Computed values

As measured, TiFeO3 (R-3) has a formation enthalpy of -1237 kJ/mol (298 K, Kubaschewski's thermochemical tables). At the vdW-DF-C09 level, TiFeO3 (R3m) (remark: doubtful: it includes the strain energy of another functional's geometry) shows an E<sub>form</sub> of -1.90 eV/atom.
According to DFT (PBEsol), AgIn<sub>2</sub> (Fm-3m) has an E<sub>form</sub> of -0.03 eV/atom.
At the DFT (PBEsol) level, HfGeW2O10 (Pmm2) (-3% biaxial strain in the (001) plane, other dimensions held) shows an average nearest-neighbor distance of 1.829 angstrom, a shortest Ge nearest-neighbour distance of 1.768 angstrom and a first-shell Ge bond distance (max.) of 1.918 angstrom.
At the DFT (PBE) level, WTiO<sub>4</sub> (Cmmm) shows a bulk elastic modulus of 238 GPa.
According to DFT (PBE), TaOS (Cmmm) has an E<sub>form</sub> of -1.67 eV/atom.
At the DFT (PBEsol) level, Ti<sub>4</sub>Si<sub>3</sub>Ge (Pmmm) (ε<sub>biax</sub> = -2% in the (010) plane) shows an average DOS within approximately ±0.4 eV of the Fermi level of 0.631 states/eV per atom and a mean in-plane stress (negative in compression) of -4.752 GPa.
According to DFT (LDA), CaHfNP (R3m) has an average DOS within approximately ±0.2 eV of the Fermi level of 0.165 states/eV per atom and an average v<sub>F</sub> of 5.669 10⁵ m/s.
According to vdW-DF-C09, Ba<sub>2</sub>SnPbO<sub>6</sub> (P4/mmm) has a cell volume per atom of 15.4 Å³ per atom.
Experimentally, TiO2 (P42/mnm) has a highest zone-centre phonon of 826 cm⁻¹ (rutile, Raman). According to DFT (PBEsol), rutile titanium dioxide (remark: without LO-TO splitting) has a highest phonon wavenumber at q = 0 (without LO–TO splitting) of 794 cm-1.
At the DFT (PBE) level, SnSiC<sub>2</sub> (P6<sub>3</sub>mc) shows a lowest zone-center optical phonon frequency (negative if imaginary) of 83.76 cm-1 and a mean electronic dielectric constant ε<sub>∞</sub> of 8.421.
According to DFT (PBE), lead titanate (PbTiO<sub>3</sub>) (Amm2) (biaxially strained by +1.5% in the (001) plane, cell otherwise fixed) has an average nearest-neighbor distance of 1.985 angstrom, a shortest Pb nearest-neighbour distance of 2.408 angstrom and a first-shell Pb bond distance (max.) of 2.640 angstrom.
According to DFT (LDA), Zn<sub>2</sub>Bi (P6/mmm) has an average v<sub>F</sub> of 11.28 10⁵ m/s.
According to DFT (PBEsol), TiMoN<sub>2</sub> (P-6m2) has a bulk elastic modulus of 332 GPa.
At the GFN1-xTB (tight binding) level, Si<sub>3</sub>Sn (P3m1) (at 1.5 GPa) shows a cell volume per atom of 23.7 Å³ per atom.
At the DFT (PBE) level, SmMnCu<sub>4</sub>Ga (Pnma) shows an E<sub>form</sub> of -0.16 eV/atom.
According to DFT (PBE), Mn2SSe (P3m1) (remark: not the ground state) has an average v<sub>F</sub> of 1.669 10⁵ m/s and a largest on-site spin moment of 4.347 Bohr magnetons.
According to rev-vdW-DF2, W2SSe2Te (P3m1) (P3m1 order with 10% unlike pairs) has an E<sub>form</sub> of -0.48 eV/atom.
According to DFT (PBE), InB<sub>3</sub>P<sub>4</sub> (P-43m) (+1.6% strain applied along the [111] axis) has a strain energy of 2.416 meV atom⁻¹ and a longitudinal stress in uniaxial tension (+) or compression (−) of 3.302 GPa.
At the PET-MAD-S 1.6 (machine-learned potential) level, Pb<sub>3</sub>C<sub>2</sub>Ge (I-4m2) shows a lowest zone-center optical phonon frequency (negative if imaginary) of 28.85 cm-1.
According to WC, HfCoNiSi<sub>2</sub> (I-4m2) (ε<sub>biax</sub> = -1.6% in the (001) plane) has an average DOS within approximately ±0.2 eV of the Fermi level of 0.704 states/eV per atom.
Measurements on GeBi2Te4 (R-3m) find a band gap of 0.2 eV (0 K). According to HSE03, GeBi<sub>2</sub>Te<sub>4</sub> (R3m) (remark: doubtful: the step to a band edge, which was taken from another method's bands, may not hold here) has a computed minimum direct band gap of 0.363 eV.
At the DFT (PBE) level, MoGeSi (P2<sub>1</sub>/m) (+2% strain applied along the [100] axis) shows an a-axis lattice constant of 6.364 angstrom, a unit cell dimension b of 3.390 angstrom, a c of 8.519 angstrom, a ρ of 7.107 g cm⁻³, an average nearest-neighbor distance of 2.562 angstrom and a shortest Ge nearest-neighbour distance of 2.530 angstrom.
At the PET-OMat-S (machine-learned potential) level, GeSiO<sub>4</sub> (I-4) (ε<sub>biax</sub> = -0.75% in the (110) plane) shows a strain energy of 0.411 meV atom⁻¹ and a mean in-plane stress (negative in compression) of -0.565 GPa.
Measurements on MgF2 (rutile, P42/mnm) find a highest zone-centre phonon of 511.2 cm⁻¹ (single crystal, 300 K, Raman spectroscopy). At the DFT (r2SCAN) level, fluorite MgF2 (Fm-3m) (remark: without LO-TO splitting) shows a highest phonon wavenumber at q = 0 (without LO–TO splitting) of 416 cm-1.